Computed values

Task: estimate the vdW-DF3-opt2 result for cubic La<sub>3</sub>Te<sub>4</sub> (space group I-43d).
Answer: compressional wave velocity v<sub>p</sub> 3.66 km/s, transverse elastic wave velocity 1.98 km/s and θ<sub>D</sub> 207 K
When La3Te4 (I-43d) is measured, the Debye temperature is 205 K (calorimetric, low-temperature heat capacity).

Q: What does optB86b-vdW give for rock-salt HfN?
A: The compressional wave velocity v<sub>p</sub> is 6.00 km/s, the transverse elastic wave velocity is 3.40 km/s and the θ<sub>D</sub> is 490 K.
Experiment gives it a Debye temperature of 421 K (calorimetric).

Q: What does LAK give for orthorhombic I?
A: The compressional wave velocity v<sub>p</sub> is 2.03 km/s, the transverse elastic wave velocity is 1.11 km/s and the θ<sub>D</sub> is 94.5 K.
When it is measured, the Debye temperature is 105 K (calorimetric, at T about half the Debye temperature).

Task: estimate the DFT (LDA) result for A15 Nb<sub>3</sub>Al (space group Pm-3n).
Answer: compressional wave velocity v<sub>p</sub> 5.51 km/s, transverse elastic wave velocity 2.22 km/s and θ<sub>D</sub> 280 K
As measured, it has a longitudinal speed of sound of 5.76 km/s (polycrystal, 300 K) and a Debye temperature of 283 K (A15).

Task: estimate the PBE+D3 result for rock-salt PbTe (space group Fm-3m).
Answer: compressional wave velocity v<sub>p</sub> 3.09 km/s, transverse elastic wave velocity 1.80 km/s and θ<sub>D</sub> 173 K
In the lab, it shows a longitudinal speed of sound of 2900 m/s (NaCl type), a transverse speed of sound of 1600 m/s (NaCl type) and a Debye temperature of 125 K (cubic, single crystal).

Task: estimate the DFT-PBEsol result for chalcopyrite ZnSnAs<sub>2</sub>.
Answer: compressional wave velocity v<sub>p</sub> 4.34 km/s, transverse elastic wave velocity 2.42 km/s and θ<sub>D</sub> 272 K
Experiment gives it a transverse speed of sound of 2.49 km/s and a Debye temperature of 271 K (chalcopyrite, calorimetric, 0 K value, low-temperature specific heat).

Task: estimate the optB86b-vdW result for tetragonal PtHg (space group P4/mmm).
Answer: compressional wave velocity v<sub>p</sub> 3.36 km/s, transverse elastic wave velocity 1.40 km/s and θ<sub>D</sub> 180 K
Measurements on PtHg (tetragonal, P4/mmm) find a Debye temperature of 206 K (199Hg Mössbauer recoil-free fraction).

Q: What does DFT (r2SCAN) give for zinc-blende GaSb (space group F-43m)?
A: The compressional wave velocity v<sub>p</sub> is 4.25 km/s, the transverse elastic wave velocity is 2.51 km/s and the θ<sub>D</sub> is 268 K.
In experiments on GaSb (F-43m), the longitudinal speed of sound is 4.26 km/s (298 K), the transverse speed of sound is 2.52 km/s and the Debye temperature is 266 K (referred to 0 K).